DFT results

When ReRb$_{2}$F$_{6}$ in P-3m1 is calculated with HSE06, the calculated band gap E$_{g}$ is 4.11 eV.
When CaBaF$_{4}$ in R-3m is calculated with SevenNet-0 (machine-learned potential), the elastic stiffness constant C$_{44}$ is 33.02 GPa.
In the lab, YF3 (Pnma) shows a volume of 11.95 Å³/atom (diffraction). We ran r2SCAN on yttrium fluoride in Pm-3m and found that its atomic volume is 20.6 Å3/atom.
We ran r2SCAN on AlGaPSb in Pmm2 and found that its a-axis lattice constant is 4.101 angstrom, its unit-cell edge length b is 4.102 angstrom, its unit cell dimension c is 5.825 angstrom, its crystallographic density D$_{x}$ is 4.227 g/cc and its average nearest-neighbor distance ⟨d$_{NN}$⟩ is 2.469 angstrom.
We ran PBE+D3(BJ) on AlGaInP$_{3}$ in Imm2 (biaxially strained by +1% in the (001) plane) and found that its ΔE vs. the undeformed cell is 1.493 meV/atom and its average in-plane stress (tensile positive) is 1.118 GPa.
When matlockite-type bismuth oxychloride is calculated with PBEsol, the reciprocal of the direction-averaged inverse hole effective mass is 1.034 m0.
When Pt2Ir2GeSi3 in Pm is calculated with PBEsol, the calculated band gap E$_{g}$ is 0.00 eV.
We ran optB88-vdW on MoWS$_{2}$Se$_{2}$ in P3m1 and found that its VRH shear modulus G is 35.33 GPa, its VRH-averaged elastic modulus E is 87.25 GPa, its elastic stiffness constant C$_{11}$ is 201.8 GPa, its elastic stiffness constant C$_{12}$ is 49.40 GPa and its elastic stiffness constant C$_{13}$ is 12.35 GPa.
We ran r2SCAN on GaInTe$_{3}$ in P6$_{3}$/mmc and found that its crystallographic density D$_{x}$ is 5.840 g/cc, its average nearest-neighbor distance ⟨d$_{NN}$⟩ is 2.836 angstrom, its a-axis lattice constant is 4.553 angstrom, its unit cell dimension c is 17.97 angstrom and its avg. 1NN shell distance (Te site) is 2.917 angstrom.
When CoLaBaO$_{4}$ in Aea2 is calculated with PBE+U, the calculated band gap on the k-point mesh, which may exceed the true gap (0 if below 0.1 eV) is 1.25 eV.
When Rb4PtPdC4 in P-3m1 (-1.5% biaxial strain in the (0001) plane) is calculated with PET-MAD-S 1.6 (machine-learned potential), the softest optical mode frequency at q = 0 (negative if unstable) is 42.56 1/cm.
We ran MACE-MPA-0 (machine-learned potential) on Re$_{2}$MoO$_{9}$ in P4/mmm and found that its atomic volume is 13.8 Å3/atom.
We ran PBE on Ga$_{6}$Fe$_{6}$Tm in Immm and found that its ΔH$_{f}$ is -0.32 eV per atom.
We ran LDA on Hg$_{2}$STe in R3m (fixed Cd$_{2}$STe cell) and found that its B$_{0}$ is 57 GPa.
When Ti$_{3}$WO$_{8}$ in C222 (biaxially strained by -3% in the (010) plane) is calculated with PBEsol, the highest spin magnetic moment among all atomic sites is 0.494 μ_B, the ΔE vs. the undeformed cell is 16.19 meV/atom and the average in-plane stress (tensile positive) is -7.262 GPa.
Experimentally, LiCu2P2 (I4/mmm) has a volume of 14.43 Å³/atom (diffraction). When LiCu2P2 in I4/mmm is calculated with PET-OMat-S (machine-learned potential), the atomic volume is 14.4 Å3/atom.
We ran r2SCAN on Al$_{3}$Ga$_{3}$As$_{2}$Sb$_{4}$ in Cm (biaxially strained by -0.8% in the (100) plane) and found that its a-axis lattice constant is 22.03 angstrom, its unit-cell edge length b is 4.194 angstrom, its unit cell dimension c is 6.912 angstrom, its crystallographic density D$_{x}$ is 4.822 g/cc, its average nearest-neighbor distance ⟨d$_{NN}$⟩ is 2.522 angstrom and its d$_{min}$(Sb–first shell) is 2.620 angstrom.
We ran PBEsol on GaAl3S4 in I-42m (at 5 GPa) and found that its atomic volume is 17.5 Å3/atom.
When IrRuGe2 in Pmc21 is calculated with PET-OMAD-S (machine-learned potential), the softest optical mode frequency at q = 0 (negative if unstable) is 84.73 1/cm.
When InSc$_{2}$Y$_{3}$N$_{6}$ in Cm (+2% biaxial strain in (001), no Poisson relaxation) is calculated with PBEsol, the ΔE vs. the undeformed cell is 13.24 meV/atom and the average in-plane stress (tensile positive) is 7.998 GPa.
As measured, unstrained SiC (cubic, F-43m) has a smallest direct gap of 6.0 eV (300 K). We ran GW (G0W0@PBEsol) on 4H-SiC in P63mc (-3% biaxial strain in the (0001) plane) and found that its calculated lowest direct band-gap energy E$_{dir}$ is 4.187 eV.
When ZrMoSi4 in P2 is calculated with LDA, the atomic volume is 14.4 Å3/atom.
We ran PBEsol on ReTiNb$_{2}$ in P2/m (biaxially strained by +2.4% in the (001) plane) and found that its atomic volume is 16.6 Å3/atom.
When BVCSn in R3m is calculated with PBE+D3(BJ), the D(E) averaged from about 0.2 eV below to about 0.2 eV above E$_{F}$ is 0.547 states/eV per atom and the Fermi velocity averaged over the Fermi surface is 2.243 10⁵ m/s.